First-principles data

| Crystal | Symmetry | Case | Theory | Remark | Bulk modulus K [GPa] | observed |
|---|---|---|---|---|---|---|
| TaSiC2 | P63mc | - | SevenNet-l3i5 (machine-learned potential) | - | 199 | - |
| ZrSiO4 | F-43m | - | PBE | - | 103 | ZrSiO4 (zircon, I41/amd): bulk modulus 227 GPa |
| tetragonal rutile SnO2 | - | relaxed from the rutile structure | rigid-ion Morse (force field) | - | 214 | bulk modulus 200 GPa (cassiterite, isothermal) |
| NiRu2 | P4/nmm | - | MACE-MPA-0 (machine-learned potential) | - | 273 | - |
| L12 Al3Sc | - | - | PET-OMat-S (machine-learned potential) | - | 83 | bulk modulus 91.5 GPa (L12 ordered cubic, 298 K) |
| chalcopyrite MgSiP2 | I-42d | - | PBEsol | - | 76 | - |
| Li5In3O4 | C2/m | - | MACE-MPA-0 (machine-learned potential) | doubtful: it relaxed to a cell whose proportions differ from the given one's by over 8% | 52 | - |
| AlInSc2N4 | Pmmm | - | PET-MAD-S 1.6 (machine-learned potential) | - | 203 | - |
| NiNbSi | F-43m | - | LDA | - | 209 | - |
| Cu3AuO2 | R-3m | - | SevenNet-l3i5 (machine-learned potential) | - | 80 | - |
| Al2NP | P3m1 | - | PET-OMat-S (machine-learned potential) | - | 113 | - |
| CrTiC | R3m | - | MACE-MPA-0 (machine-learned potential) | - | 161 | - |
| TiMg4SiO8 | P3m1 | - | PET-OMat-S (machine-learned potential) | - | 105 | - |
| WNbSi2 | Immm | - | PBEsol | - | 203 | - |
| Cu | - | - | r2SCAN | - | 161 | bulk modulus 139 GPa (99.90% pure) |
| In3YN4 | Pm-3m | - | WC | - | 164 | - |
| bct Sn | I4/mmm | - | LDA | - | 58 | bulk modulus 56.65 GPa (body-centered tetragonal, high-pressure phase, extrapolated to zero pressure, diamond anvil XRD) |
| AlGaIn3Sb5 | Cm | - | PET-MAD-S 1.6+D3(BJ) (machine-learned potential) | - | 46 | - |
| VMg4N4 | P-43m | - | PET-OMat-S (machine-learned potential) | - | 126 | - |
| orthorhombic BaCl2 | - | - | PET-OMAD-S+D3(BJ) (machine-learned potential) | - | 37 | bulk modulus 47.2 GPa |
| ordered Zr0.25Hf0.75O2 | Immm | - | SevenNet-0 (machine-learned potential) | - | 192 | - |
| Sn4CSi3 | Pmm2 | - | PET-OMat-S (machine-learned potential) | - | 62 | - |
| LaCe2O3 | P-3m1 | - | SevenNet-0 (machine-learned potential) | - | 135 | - |
| TaBaO3 | Pm-3m | - | CHGNet 0.3.0 (machine-learned potential) | - | 142 | - |
| Co8Nb2TaTi | P3m1 | - | SevenNet-0 (machine-learned potential) | - | 215 | - |
| BaMnPBi | I4/mmm | - | PBE | - | 44 | - |
| InScO3 | Pm-3m | - | revPBE | - | 118 | - |
| MoRuCN | P-6m2 | - | MACE-MPA-0 (machine-learned potential) | - | 288 | - |
| Co6TiLiC2 | P4/mmm | - | MACE-MPA-0 (machine-learned potential) | - | 191 | - |
| HfS2 | P-3m1 | on the lattice of HfSe2 | rev-vdW-DF2 | - | 14 | unstrained HfS2 (P-3m1): bulk modulus 31.9 GPa |
| Ba2Hf2P3Cl3 | P-6m2 | - | PET-OMAD-S (machine-learned potential) | - | 32 | - |
| Ta | Im-3m | - | LDA | - | 229 | bulk modulus 196 GPa (bcc, single crystal, 300 K, adiabatic) |